intermetallic Ti6Ir5 in No. 65, neutral Ir self-interstitial, 33-atom simulation cell
functional: DFT (r2SCAN)
density of states within about 0.4 eV of the Fermi energy: 0.786 states/eV per atom

La6SiGe2Se3 in No. 12, neutral La vacancy (next to 1 Ge, 3 Se and 2 Si), 36-atom simulation cell
functional: DFT (r2SCAN)
average nearest-neighbor outward relaxation at the defect site: 0.090 Å
greatest distance moved by any host atom: 0.162 Å

Sr3Mg4Au4 in Immm, Ni substituting for Au (9-fold site), 1 in 12
functional: r²SCAN+SOC
density of states within about 0.4 eV of the Fermi energy: 0.461 states/eV per atom

Sb4As2S3Se6 in No. 2
functional: HSE06+D3(BJ)
remark: doubtful: it includes the strain energy of another functional's geometry
E_mix (ref. Sb2SSe2 and As2SSe2, both R-3m): 1.171 meV/atom

zirconium osmium arsenide ZrOsAs in No. 189, (10-10) surface, 22.7-Å-thick slab
functional: DFT (r2SCAN)
work function Φ: 3.77 eV

intermetallic BaY2Ag3, slab cut parallel to the (110) plane, roughly 8 angstroms thick, using the ordered phase's crystallographic axes, outermost barium atoms replaced by calcium
functional: DFT (r2SCAN)
work function Φ: 3.11 eV

Ge2Si5 in No. 119
functional: DFT (LDA)
computed maximum bandgap in the neighbourhood of the Fermi energy: 0.444 eV
computed E_gap (HOMO-LUMO): 0.444 eV

CaIn6Ga in P4/mmm, neutral B interstitial, 32-atom cell, from the pure elements
functional: DFT (LDA)
remark: doubtful: it includes the strain energy of another functional's geometry
energy of formation: 1.70 eV

beta-molybdenum diboride, substitutional Mn impurity at the Mo site, site fraction 1/8
functional: DFT (r2SCAN)
unit cell dimension a: 3.000 Å
c-axis lattice parameter: 20.67 Å
doped-site bond distance d_avg, averaged over the 10 nearest neighbours: 2.291 Å
atomic volume change ΔΩ/Ω0: -1.880 %

α-ruthenium(III) iodide in No. 148, 2D form, 2-layer
functional: rVV10
energy of cleavage: 0.36 J m⁻²

radium iridium nickel oxide Ra2IrNiO6 in No. 225, substitutional Au impurity at the Ni site, site fraction 1/4
functional: r²SCAN+rVV10
remark: doubtful: the moment doesn't fit the electron count, so bands are partly filled on this k-mesh
computed E_gap (HOMO-LUMO): 0.000 eV

silver indium antimonide Ag6InSb in No. 139
functional: hybrid DFT (HSE06)
E_form: 0.00 eV per atom

intermetallic CrMoPt6 in No. 187
functional: LDA (VWN)
density of states within about 0.4 eV of the Fermi energy: 1.127 states/eV per atom
spin polarization around the Fermi energy: 30.43 %
largest on-site spin moment: 2.695 μB

indium sulfide In5S7 in No. 12
functional: SOGGA
density of states within about 0.4 eV of the Fermi energy: 0.151 states/eV per atom

OII-hafnium oxide, substitutional P impurity at the O site (3-fold site), site fraction 1/16
functional: DFT (r2SCAN)
total magnetization of the cell: 1 μB
largest on-site spin moment: 0.434 μB

intermetallic TiRh2Sn in No. 139, neutral Sn on the Ti site, 32-atom simulation cell
functional: SOGGA11
remark: doubtful: the average over energy may be far from the value at the Fermi level itself, and can even change the other way
density of states within about 0.4 eV of the Fermi energy: 0.595 states/eV per atom

magnesium zinc oxide MgZn3O4 in No. 9, substitutional Ga impurity at the Zn site (site 3 of 3), site fraction 1/12
functional: hybrid DFT (HSE06)
remark: doubtful: it includes the strain energy of another functional's geometry
substitutional energy: 0.37 eV

SnSiGe2 in P-3m1, (10-10) surface, 10.7 Å film, hydrogen-capped
functional: SOGGA
E_vac − E_VBM: 4.23 eV

Ti4NiGe3 in I4/mcm
functional: PET-OMat-S (machine-learned potential)
softest optical mode frequency at q = 0 (negative if unstable): 96.12 cm-1

tantalum tungsten titanium carbide Ta2W3TiC6 in No. 99, substitutional Si impurity at the C site (next to 4 Ta and 2 W), site fraction 1/24
functional: DFT (r2SCAN)
substitutional energy: 4.02 eV

TaAsO5 in No. 85
functional: SevenNet-l3i5+D3(BJ) (machine-learned potential)
Hill-averaged shear modulus GH: 58.24 GPa
E_Hill: 136.6 GPa
second-order elastic constant C11: 171.3 GPa
second-order elastic constant C12: -25.87 GPa
second-order elastic constant C13: 43.21 GPa
second-order elastic constant C33: 181.4 GPa

GaSH in No. 1, substitutional P impurity at the S site (site 1 of 2), site fraction 1/8
functional: DFT (LDA)
remark: doubtful: it includes the strain energy of another functional's geometry
substitutional energy: 2.16 eV

ZrSnS3Se in No. 31, neutral Sn self-interstitial, 24-atom simulation cell
functional: r²SCAN+D3(BJ)
computed E_gap (HOMO-LUMO): 0.000 eV

WMoGe2Si2 in Amm2, (010) surface, 6.9 Å film
functional: HISS
computed energy band gap: 0.00 eV

intermetallic La3Ag3Zn8 in No. 12, neutral Zn on the La site (site 1 of 2), 28-atom simulation cell
functional: DFT (PBEsol)
density of states within about 0.4 eV of the Fermi energy: 0.501 states/eV per atom

chromium tin sulfide Cr4SnS8 in No. 216
functional: DFT (LDA)
computed energy band gap: 0.00 eV

CaRhN in P42/mmc, neutral Rh vacancy, 24-atom cell
functional: DFT (r2SCAN)
density of states within about 0.4 eV of the Fermi energy: 0.482 states/eV per atom

half-Heusler HfRuSb
functional: DFT (r2SCAN)
density of states within about 0.4 eV of the Fermi energy: 1.000 states/eV per atom

SrGe2P2 in R-3m, S substituting for P, 1 in 14
functional: DFT (r2SCAN)
remark: doubtful: it includes the strain energy of another functional's geometry
substitutional energy: -0.28 eV

(110) intermetallic RuNi2Cu surface in No. 123, 3.6-Å-thick slab
functional: DFT (PBEsol)
density of states within about 0.2 eV of the Fermi energy: 1.237 states/eV per atom

D024 ZrPt3
functional: PET-OMAD-S (machine-learned potential)
volume: 15.9 Å³/atom
experiment: ZrPt3 (Pm-3m): volume 15.88 Å³/atom (diffraction)

stannite copper cadmium tin selenide, substitutional Ta impurity at the Sn site, site fraction 1/4
functional: r²SCAN+rVV10
remark: doubtful: the moment doesn't fit the electron count, so bands are partly filled on this k-mesh
total magnetization of the cell: 0.556 μB
largest on-site spin moment: 0.316 μB